DFT results

According to vdW-DF-C09, GaSbI (P-3m1) has a formation energy per atom of -0.22 eV atom⁻¹.

At the DFT (PBEsol) level, ordered Ge0.25Si0.75O2 (C2) (-1.6% [010] uniaxial strain) shows a directionally averaged hole effective mass (harmonic mean) of 2.411 m_e, a strain-induced change in total energy of 0.788 meV per atom and a σ_uniaxial (tensile > 0) of -0.705 GPa.

At the DFT (PBEsol) level, InAlO3 (C2/m) shows an effective mass of electrons of 0.26 m_e.

According to DFT (PBEsol), ordered Sn0.25Ge0.75O2 (P2) (+1% [001] uniaxial strain) has a lowest zone-center optical phonon frequency (negative if imaginary) of 159.4 cm⁻¹, a mean high-frequency relative permittivity of 4.697 and a directionally averaged long-wavelength refractive index of 2.167.

At the DFT (PBE) level, CaCo2P2 (I4/mmm) shows a net magnetization of 0.23 Bohr magnetons per atom.

At the DFT (PBE) level, ordered Na0.5Li0.5PF6 (R-3m) shows a formation energy per atom of -2.71 eV atom⁻¹.

At the PBEsol+D3 level, RbMg2AsSe (I-4m2) (ε_biax = -1.5% in the (001) plane) (remark: without LO-TO splitting) shows a highest phonon wavenumber at q = 0 (without LO–TO splitting) of 331 cm⁻¹.

At the DFT (PBE) level, Ca2FeSbO6 (P2_1/m) (under 3 GPa) (remark: not the ground state) shows an electronic density of states near the Fermi level (within about 0.4 eV) of 0.202 states/eV per atom, an electron spin polarization in an energy window around E_F of -50.40 % and a maximum local spin moment of 3.669 μB.

According to PBE+D3(BJ), ordered Si1.5Ge1.5N4 (R3) (+4.5% [0001] uniaxial strain) has a cell volume per atom of 10.9 Å3/atom.

According to HSE06 hybrid DFT, ordered Ge0.75Si0.25 (R3m) has a computed E_g (direct) of 1.097 eV.

According to DFT (PBE), RhRu2Ni (P3m1) has a resistivity–mean free path product in the basal plane of 5.486 10⁻¹⁶ Ω m² and a ρ_0 × λ (∥ c) of 6.107 10⁻¹⁶ Ω m².

According to MACE-MPA-0 (machine-learned potential), Sn6CO (P312) (remark: doubtful: it relaxed to a cell whose proportions differ from the given one's by over 8%) has a lowest zone-center optical phonon frequency (negative if imaginary) of -196.7 cm⁻¹.

At the DFT (PBE) level, a 2D form of MnBi2Se2Te2 shows an effective mass of electrons of 0.11 m_e.

At the DFT (PBEsol) level, PtNiSi2 (Pmn21) (-0.5% uniaxial strain along [010]) shows an electronic density of states near the Fermi level (within about 0.2 eV) of 0.266 states/eV per atom, a strain-induced change in total energy of 0.220 meV per atom and a σ_uniaxial (tensile > 0) of -0.887 GPa.

According to DFT (PBE), ordered In0.5Al0.5N (P3m1) (+3% [0001] uniaxial strain) has a strain-induced change in total energy of 9.098 meV per atom and a σ_uniaxial (tensile > 0) of 7.710 GPa.

At the DFT (PBEsol) level, NbTi3Si4 (Pmmm) shows a formation energy per atom of -0.58 eV atom⁻¹.

At the r2SCAN+rVV10 level, ScBN2 (Pmn2_1) shows an effective mass of electrons of 0.71 m_e.

At the DFT (PBE) level, Ca2RuSnO6 (I4/m) (lattice fixed to that of Sr2RuSnO6) shows a net magnetization of 0.20 Bohr magnetons per atom.

At the DFT (PBE) level, cubic Laves phase HfCr2 shows a density of states at the Fermi energy of 0.603 states/eV per atom.

At the mBJ level, GaAl2B2As5 (Imm2) shows an effective mass of electrons of 0.37 m_e.

According to PBE+D3(BJ), BAlN2 (P-4m2) (ε_biax = -1.5% in the (001) plane) (remark: doubtful) has a directionally averaged hole effective mass (harmonic mean) of 0.727 m_e.

At the DFT (PBEsol) level, GeSi4C5 (P3m1) shows a mass density of 3.820 g/cm3, a mean distance to the closest neighbouring atom of 1.894 angstrom, a lattice parameter a of 3.109 angstrom, a unit cell dimension c of 12.72 angstrom and an average Ge-site bond length (4 nearest neighbors) of 1.943 angstrom.

At the DFT (PBE) level, SnCSi2O8 (C2) (+1.5% biaxial strain in the (010) plane) shows an effective mass of electrons of 0.69 m_e.

At the DFT-LDA level, RuNiGe2 (P2_1/m) (ε_biax = +2.4% in the (001) plane) shows an electronic density of states near the Fermi level (within about 0.2 eV) of 0.419 states/eV per atom, a strain-induced change in total energy of 12.06 meV per atom and a mean biaxial stress (tension positive) of 5.707 GPa.

According to DFT (PBE), ZrTi2N3 (Immm) has an electronic density of states near the Fermi level (within about 0.2 eV) of 0.407 states/eV per atom.

According to HSE06@PBE, rhombohedral LiNbO3 (R3c) (ε = +2% along [11-20], all other strain components zero) has a computed energy band gap of 5.36 eV. Measurements on unstrained LiNbO3 (trigonal, R3c) find a band gap of 4.0 eV.

At the PBE+D3(BJ) level, Mo3WS8 (Imm2) (+0.75% uniaxial strain along [001]) shows a lattice parameter a of 3.145 angstrom, a length of lattice vector b of 24.14 angstrom, a unit cell dimension c of 5.497 angstrom, a mass density of 5.795 g/cm3, a mean distance to the closest neighbouring atom of 2.401 angstrom and a shortest bond length from S to its first coordination sphere of 2.399 angstrom.

At the SCAN level, Fe6GaSn (P-6m2) (moments aligned ferromagnetically) shows a net magnetization of 1.83 Bohr magnetons per atom.

At the DFT (PBEsol) level, K2NiF4-type Rb2MgF4 (I4/mmm) (remark: doubtful) shows a directionally averaged hole effective mass (harmonic mean) of 4.016 m_e.

At the DFT-LDA level, ceria (CeO2) (Fm-3m) shows a computed E_g (direct) of 2.020 eV. Measurements on CeO2 (Fm-3m) find a smallest direct gap of 3.27 eV (cubic fluorite, powder, UV-vis absorption).

According to DFT (PBEsol), LaSc2RuO6 (R3) (strained +6.75% in shear between [0001] and [1-100]) has a mean distance to the closest neighbouring atom of 2.054 angstrom, a shortest bond length from Ru to its first coordination sphere of 2.007 angstrom and a distance from Ru to its farthest first-shell neighbor of 2.219 angstrom.

At the DFT (PBEsol) level, HgMnSSe (Cm) (ε_biax = +4.5% in the (001) plane) shows a maximum local spin moment of 4.147 μB, a strain-induced change in total energy of 21.88 meV per atom and a mean biaxial stress (tension positive) of 3.243 GPa.